DFT results

| Compound | Space group | Case | experimental value | Functional | Result |
|---|---|---|---|---|---|
| NdTe2 | P4/nmm | - | - | r²SCAN+rVV10 | shear modulus G 28 GPa; Young's modulus 73 GPa |
| Zr3Te8O22 | P-1 | - | - | r²SCAN | net magnetic moment μ 0.0 μB per atom |
| orthorhombic lanthanum scandate | Pnma | - | band gap = 6.0 eV (onset of optical conductivity), density = 5.786 g/cm³ (perovskite, from unit-cell volume) | HSE06 | theoretical direct band gap 5.87 eV; theoretical band gap with SOC 5.85 eV; mass density 5.81 g/cm3; signed distance to the hull of all other phases (positive above) -43 meV atom⁻¹ |
| YHf5Zr10O29Cl | P1 | - | - | r²SCAN | ΔH_f -3.5 eV per atom |
| Sr2NbO4 | Cmce | - | - | r²SCAN | largest atomic magnetic moment 0.31 Bohr magnetons; volume magnetization μ_0M 0.00 T; spin polarization ratio at the Fermi energy (absolute value) 0.00 %; energetic preference for ferromagnetism over the lowest-lying alternative ordering -7 meV per magnetic atom |
| ScAl7N8 | Cm | - | - | HSE06 with spin-orbit coupling where it matters, over all directions | effective mass of electrons 0.32 m0 |
| Ca4Ce4Al4Ge3SiO24 | R3 | H interstitial | - | r²SCAN+U | binding energy of a single interstitial H atom -3.48 eV; volume change on inserting one H atom 2.8 Å3; change in the cell's net magnetic moment due to a single hydrogen interstitial -1 Bohr magnetons |
| CaInN (111) surface | P4/nmm | - | - | r²SCAN | E_vac − E_F 4.0 eV |
| Lu8Si4O19(O2) | P1 | - | - | r²SCAN | average volume per atom 13 Å3/atom |
| BaRhPdInPb (111) surface | P4/nmm | - | - | r²SCAN | E_vac − E_F 3.4 eV |
| Hf3Si2N6 (0001) surface | R-3m | - | - | r²SCAN | E_vac − E_F 4.8 eV |
| Bi2Cd3I12 | P-31m | Tl on Cd's site | - | r²SCAN+rVV10, against HSE06's band edges | E_A − E_V 1.43 eV; energy separation between the deepest defect level and the nearest band edge 1.43 eV; defect luminescence band maximum 1.23 eV; defect capture barrier E_b (classical) 0.93 eV |
| Ba3Cu3Sc4O12 | I4/mcm | - | - | r²SCAN+U | shear modulus G 70 GPa; Young's modulus 179 GPa |
| Zr2TiN4 | Pnma | (100) surface | - | r²SCAN | ionization potential 4.9 eV |
| Ti5AlGeSi8 | P-1 | - | - | r²SCAN | average volume per atom 14 Å3/atom |
| HfNb2C2 | R-3m | - | - | r²SCAN | B_0 236 GPa |
| La3AsN | Cmcm | - | - | r²SCAN | ΔH_f -1.3 eV per atom |
| ScTa3C4 | R-3m | (01-18) surface | - | PBEsol | E_vac − E_F 3.7 eV |
| Sr4Ca9Cd4O17 | P4/mmm | - | - | r²SCAN | mass density 4.62 g/cm3; signed distance to the hull of all other phases (positive above) 118 meV atom⁻¹; atomization energy per atom 4.90 eV per atom |
| Nb3Te2Br4 | P-1 | - | - | r²SCAN+D4 | theoretical direct band gap 0.58 eV |
| Hf2Ti6WN9 | R3m | - | - | r²SCAN | average volume per atom 10 Å3/atom |
| MnGaAl3 | Imma | - | - | r²SCAN | B_0 84 GPa |
| Na3Y4AgSe6S2 | R-3m | - | - | the study of doping limits (r²SCAN, against HSE06's band edges) | Fermi-level limit for hole doping, measured upward from the top of the valence band 0.80 eV; n-type Fermi-level pinning position below the conduction band edge 1.38 eV; lower of the two doping limits, each measured into the gap from its band edge 0.80 eV |
| NbW2Se2S3Cl | Pm | - | - | the study of doping limits (r²SCAN+rVV10, against HSE06's band edges) | Fermi-level limit for hole doping, measured upward from the top of the valence band -0.70 eV; n-type Fermi-level pinning position below the conduction band edge 1.27 eV |